{"compound": "chalcopyrite MgSiP2", "method": "HSE06@PBE", "calculated direct band gap [eV]": 2.033, "expt.": "band gap = 2.2 eV"}
{"compound": "indium gallium aluminum selenide (InGaAl2Se6)", "space_group": "P-3m1, no. 164", "method": "GGA-PBE", "calculated band-gap energy [eV]": 0.00}
{"compound": "MgSnO2", "space_group": "Pmm2", "system": "on the lattice of CdSnO2", "method": "PBE+D3(BJ)", "calculated band-gap energy [eV]": 1.57}
{"compound": "WCrS2Se2", "space_group": "P3m1, no. 156", "system": "biaxial ε∥ = -2%, (0001) plane", "method": "PBE+D3(BJ)", "strain along the (0001) plane normal [%]": 0.772}
{"compound": "nickel telluride (Ni3Te2)", "space_group": "P21/m, no. 11", "system": "biaxial ε∥ = +0.5%, (001) plane", "method": "LDA", "calculated band-gap energy [eV]": 0.00}
{"compound": "Cd3SeTe2", "space_group": "Imm2", "method": "GGA-PBEsol", "remark": "without LO-TO splitting", "maximum zone-center phonon frequency (no LO-TO splitting) [cm-1]": 181}
{"compound": "copper gallium aluminum oxide (Cu2GaAlO4)", "space_group": "P-3m1, no. 164", "method": "MACE-MPA-0+D3(BJ) (machine-learned potential)", "second-order elastic constant C44 [GPa]": 33.06, "polycrystalline Poisson's ratio ν (Hill average)": 0.324, "longitudinal sound velocity vl (polycrystalline) [km s⁻¹]": 6.663, "polycrystalline transverse sound velocity [km s⁻¹]": 3.403, "Debye temperature (elastic) [K]": 516.9}
{"compound": "Si5C4Ge", "space_group": "P3m1", "method": "GGA-PBEsol", "a [Å]": 3.051, "lattice parameter c [Å]": 14.85, "ρ [g/cm3]": 3.621, "mean NN distance [Å]": 1.938}
{"compound": "Ti2SiGe", "space_group": "Pmmm", "system": "-2% uniaxial strain along [001]", "method": "GGA-PBEsol", "mean atomic volume [A^3/atom]": 14.8}
{"compound": "Zr-Rh-Au-Sn compound Zr2RhAuSn2", "space_group": "R3m, no. 160", "method": "GGA-PBE", "remark": "doubtful", "hole effective mass mh* harmonically averaged over directions [mₑ]": 0.597}
{"compound": "La-Cu-Sn compound LaCu3Sn2", "space_group": "P6/mmm, no. 191", "method": "GGA-PBE", "heat of formation [eV per atom]": -0.18}
{"compound": "gold antimonide (AuSb)", "system": "sheet", "method": "GGA-PBEsol", "density of states within about 0.2 eV of the Fermi energy [states/eV per atom]": 0.742}